First-principles data

| Compound | Symmetry | Case | Theory | Remark | Result | experiment |
|---|---|---|---|---|---|---|
| NbS8W3 | Cm | nanosheet, thickness 1 layer | r2SCAN+D3(BJ) | - | density of states within about 0.2 eV of the Fermi level 0.295 states/eV per atom | - |
| AlLuO3 | Imma | - | DFT-PBEsol | - | mean electronic relative permittivity 4.225; long-wavelength refractive index (mean over directions) 2.055 | AlLuO3 (Pnma): refractive index = 1.94 (single crystal, at 365 nm, Ce-activated) |
| Cd2HgS2Te (11-20) surface | P3m1 | 8.6 Å thin film | PW91 | - | ionization potential 5.58 eV | - |
| MoSi4W (100) surface | Cmmm | 6.8 Å thin film | DFT-PBE | - | density of states within about 0.2 eV of the Fermi level 0.659 states/eV per atom | - |
| BiSbTe3 | R3m | nanosheet, 2 monolayers | r2SCAN+rVV10 | doubtful | electron affinity 4.26 eV | - |
| MgH4ZnO4 | P2/m | sheet, 2 layers | r2SCAN+D3(BJ) | - | electron affinity 0.83 eV | - |
| zinc-blende GeSi (110) surface | F-43m | slab thickness 7.8 Å, H-passivated | HSE06@PBE | - | calculated smallest direct gap 1.849 eV | - |
| MoS4Zr | R3m | Hf_Zr center, substitution level 1/4 | rev-vdW-DF2 | doubtful: it includes the strain energy of another functional's geometry | substitution energy -0.18 eV | - |
| RuCuAl4 | R-3m | (11-20) surface, 8.1 Å film | DFT (LDA) | - | surface energy 1.60 J/m2 | - |
| HfMoN2O2 | C2/m | - | HSE06@PBE | - | calculated smallest direct gap 2.349 eV | - |
| Hg2SSe | P3m1 | neutral Se vacancy, under -0.75% of biaxial strain in the (0001) plane, 36-atom cell, from the pure elements | DFT-PBE | - | formation energy 1.86 eV | - |
| Sc2Sn2Te5 | Cm | - | DFT-PBE | - | hole mass (harmonic mean over directions) 0.209 m_e; shear modulus (Hill average) 21.48 GPa; Young's modulus (Hill average) 53.41 GPa; highest zone-centre vibration of the computed cell 204.0 cm⁻¹; Poisson's ratio (Hill average) 0.243; longitudinal speed of sound in a polycrystal 3.383 km/s | - |
| B6Ca (110) surface | Pm-3m | 14.6 Å thin film | DFT-r2SCAN | - | mean distance to the nearest neighbour 1.857 Å; distance between the film's outermost nuclei 13.43 Å; shortest distance between two atoms 1.636 Å | - |
| CdS2Zn (11-20) surface | P3m1 | 3.9 Å thin film | DFT-PBEsol | - | surface energy 0.33 J/m2 | - |
| LaSO | Cmce | (110) surface, 10.9 Å film | DFT-PBE | - | electron affinity 1.90 eV | - |
| 3R-MoSe2 | R3m | - | PBE+D3(BJ) | - | calculated band gap 0.74 eV | MoSe2 (R3m): optical gap = 1.54 eV (nanostructure, 1 layer, photoluminescence) |